DFT results

Cs2K2OsO4 [C2/m], (010) surface, 9.6 Å film by HISS => VBM depth below vacuum 3.9 eV
FeCu4S4 [I-42m, no. 121] by DFT-PBEsol => N(E) within ~0.4 eV of EF 0.404 states/eV per atom, spin polarisation in the vicinity of the Fermi level 39.98 %, largest local magnetic moment (spin contribution) 2.899 μB
Cd2Hg3S3Se2 [Imm2, no. 44] by HISS => computed direct band gap 1.103 eV, hole effective mass mh* harmonically averaged over directions 0.238 m0
Ba4N2F [R-3m], As substituting for N, 1 in 8 by DFT-HSE06 => substitutional energy -0.5 eV
YSc4Pd5 [P4/mmm, no. 123], (110) facet, 7.0-Å-thick slab by HISS => workfunction 3.5 eV
MgHg2Te3 [P3m1, no. 156] by DFT-r2SCAN => unit-cell parameter a 4.631 angstrom, c-axis lattice parameter 22.55 angstrom
KNaOsCl6 [P312] by r2SCAN+rVV10 (remark: doubtful: the cells may differ in a second way, such as a distortion that only some of them made, so their differences needn't come from the stated change) => computed largest gap near EF 0.714 eV, computed occupied-unoccupied gap 0.000 eV
Ba2Ta2O7 [C2/m, no. 12] by DFT-HSE06 => unit-cell parameter a 7.929 angstrom, b lattice parameter 10.59 angstrom, c-axis lattice parameter 5.510 angstrom, theoretical density 5.492 g/cc, average distance from each atom to its closest neighbor 1.992 angstrom, cell angle beta (conventional cell) 102.0 degrees
beta-manganese dioxide [P42/mnm, no. 136] by HSEsol => largest local magnetic moment (spin contribution) 2.509 μB; vs lab value: ordered moment = 2.34 μB (for Mn)
BaIrAs2, (001)-oriented film, thickness ≈ 11 Å, indices referred to the ordered cell, Co substituted for the outermost Ir by HISS => workfunction 3.5 eV
TiRh3Au5 [Imm2, no. 44] by MS-PBEl (remark: doubtful: it includes the strain energy of another functional's geometry) => formation energy referenced to the I4/mmm phases of TiRh8 and TiAu8 4.018 meV atom⁻¹
Fe4GaGe3 [R3], neutral Ga vacancy, 32-atom cell, from the pure elements by DFT-r2SCAN (remark: doubtful) => formation enthalpy 1.2 eV
Nb4AlGeC2 [P-6m2, no. 187], neutral Nb_{Ge} defect, 32 atoms per supercell, pure elements as reference by DFT-HSE06 (remark: doubtful: it includes the strain energy of another functional's geometry) => formation enthalpy 1.7 eV
BaTi5O11 (barium pentatitanate) [P21/c, no. 14], neutral V_{O} defect (site 11 of 11), 68-atom host supercell by DFT-HSE06 => computed largest gap near EF 2.904 eV, computed occupied-unoccupied gap 1.360 eV
PtNi3Si4 [P21/m] by DFT-r2SCAN => N(E) within ~0.4 eV of EF 0.271 states/eV per atom
Ca2WO5 [C2, no. 5], (001) facet, 21.5-Å-thick slab by DFT-PBEsol => electron affinity χ 2.0 eV
Pd3Bi [Pmma], (100) surface, 11.7 Å film by DFT-HSE06 => workfunction 4.5 eV
Zn5S3Se2 [Imm2, no. 44], (010) facet, 9.7-Å-thick slab by DFT-HSE06 => computed direct band gap 3.085 eV
Pd3CuAgSb [Pm, no. 6] by HISS => computed bandgap energy 0.0 eV
Mg2Au2Ag3 [C2/m, no. 12], (001) facet, 12.9-Å-thick slab by DFT-r2SCAN => workfunction 4.1 eV
ScIn2GaN4 [C2/m, no. 12] by DFT-r2SCAN => unit-cell parameter a 10.57 angstrom, b lattice parameter 3.197 angstrom, c-axis lattice parameter 5.544 angstrom
Eu5Pd2 [C2/c, no. 15], (001) facet, 7.6-Å-thick slab by DFT-r2SCAN => N(E) within ~0.2 eV of EF 0.993 states/eV per atom, spin polarisation in the vicinity of the Fermi level 34.30 %, largest local magnetic moment (spin contribution) 7.019 μB
Nb2Mo3S7Se3 [Cm, no. 8] by optB88-vdW (remark: doubtful: it includes the strain energy of another functional's geometry) => heat of formation -1.0 eV/atom
Cu4Zn3 [I4/mmm, no. 139], Ga_{Zn} defect (next to 6 Cu and 8 Zn), 1 out of 15 by WC => N(E) within ~0.4 eV of EF 0.252 states/eV per atom